Simulation summary

- LaCmBr3Cl3 (No. 174), uniaxial [11-20] strain of +3%, laterally clamped: HSE06 magnetic moment 0.88 μB per atom
- MgGa2O4 (No. 62), under +2.25% shear between [100] and [010]: r2SCAN electron effective mass 0.28 electron masses
- ordered HgSe0.8Te0.2 (No. 160), (0001) biaxial strain, ε = +1.5%: r2SCAN strain normal to the (0001) plane -1.288 %
- LuInSn2 (P4/nmm), +1.5% shear strain between [110] and [001]: PET-OMat-S (machine-learned potential) energy relative to the unstrained cell 0.284 meV/atom, shear stress 0.240 GPa
- ordered Mg2Si0.75Ge0.25O4 (No. 6): DD-r2SCANH onset of strong absorption (10 per μm) 9.028 eV, reflectance at 589 nm 4.695 %, refractive index at 589 nm 1.553, extinction coefficient at 589 nm 0.000, refractive index at 193 nm 1.645, extinction coefficient at 193 nm 0.000
- Cs4HClBr2 (No. 10): vdW-DF-C09 (remark: doubtful) electron effective mass 1.15 electron masses
- MnIr3 (I4/mmm), spins up-up-down: r2SCAN density of states within about 0.4 eV of the Fermi level 0.806 states/eV per atom, spin polarisation near the Fermi level 4.34 %, largest spin moment on one atom 3.555 μB
- ordered Hg0.5Cd0.5Te (No. 186): PBE0 computed smallest direct gap 1.243 eV
- Sr2FeWO6 (No. 225): r2SCAN density of states within about 0.2 eV of the Fermi level 0.181 states/eV per atom, spin polarisation near the Fermi level -100 %, largest spin moment on one atom 3.839 μB; vs experiment: Sr2FeWO6 (P21/c): ordered moment = 3.86 μB (for Fe, 10 K, neutron powder diffraction)
- Y3Cu4As4 (Immm): HSEsol density of states within about 0.4 eV of the Fermi level 0.324 states/eV per atom
- CsLiCdSe2 (No. 8): PET-MAD-S 1.6 (machine-learned potential) volume 29.0 Å³ per atom
- ordered Cd0.2Zn0.8Se (No. 119), constrained to the PbZn4Se5 lattice: TASK electron effective mass 0.15 electron masses
- Rb2GeBr3Cl2I (No. 1), Cm site ordering, fraction of unlike pairs = 40%: PBE0 median energy of the optical transitions 9.011 eV
- Co5PdGe3 (No. 38): LDA magnetic moment 0.39 μB per atom
- Ti3Co5 (No. 65), uniaxial [001] strain of +1%, laterally clamped: r2SCAN magnetic moment 0.26 μB per atom
- V3N (No. 187), constrained to the Mn3N lattice: PBEsol+SOC computed band gap 0.00 eV; vs experiment: unstrained V3N (phase not stated): band gap = 0 eV (metallic, no gap)
- Ir3Co (I4/mmm), +1% uniaxial strain along [001]: LDA magnetic moment 0.00 μB per atom
- Cu2Al5 (No. 166), biaxially strained by +1.6% in the (0001) plane, cell otherwise fixed: r2SCAN computed band gap 0.00 eV
- Li5RuO4 (No. 12): MACE-MPA-0 (machine-learned potential) volume 10.7 Å³ per atom
- Sr3V2O8 (No. 5): HSE06 computed band gap 5.23 eV; vs experiment: Sr3V2O8 (R-3m): band gap = 3.45 eV (powder, 295 K, UV-visible diffuse reflectance)
- CdSiF6 (No. 148): BEEF-vdW formation energy -2.88 eV per atom
- Mo3NbSe8 (No. 187): HSE06+D3(BJ) density of states within about 0.4 eV of the Fermi level 0.171 states/eV per atom
- Pt3Ni5 (No. 119): PBEsol transverse speed of sound in a polycrystal 2.555 km/s, elastic Debye temperature 369.2 K
- ScCoC (No. 131), opposite spins on successive (110) layers: r2SCAN+SOC (remark: doubtful) largest spin moment on one atom 1.267 μB
- Co2Ge3 (No. 15): LDA density of states within about 0.2 eV of the Fermi level 0.468 states/eV per atom
- Zr2BC (Cmcm): PBEsol (remark: without LO-TO splitting) highest zone-center phonon 664 cm⁻¹
- Hg3SeTe2 (No. 8), Cm atomic arrangement: SCAN+rVV10 (remark: doubtful: it includes the strain energy of another functional's geometry) formation energy -0.14 eV per atom
- V3Se (I-42m), +3% uniaxial strain along [001]: PET-MAD-S 1.6 (machine-learned potential) volume 13.7 Å³ per atom
- ordered ZrS1.25Se0.5Te0.25 (No. 156), 6 GPa: r2SCAN+D3(BJ) lattice constant a 3.556 Å, lattice constant c 23.54 Å, density 5.221 g/cm³, mean distance to the nearest neighbour 2.601 Å, shortest distance from Se to its first shell of neighbours 2.652 Å, longest distance from Se to its first shell of neighbours 2.655 Å
- ordered In0.4Ga0.4Al0.2Sb (No. 21): r2SCAN volume 31.4 Å³ per atom
- LaNi2O4 (No. 88): PBEsol magnetic moment 0.14 μB per atom
- CdSiP2 (No. 122), uniaxial strain ∥ [110]: -2.4%: LDA electron effective mass 0.33 electron masses